NaCdVO4 (Cmcm): calculated and measured properties

Volume. Measurements give 13.19 Å³/atom (diffraction). Calculations give 13.9 Å³/atom with PBE, 13.5 Å³/atom with the RPA on the volume (on PBEsol's orbitals), 13.36 Å³/atom with r2SCAN and 14.11 Å³/atom with PBE+U.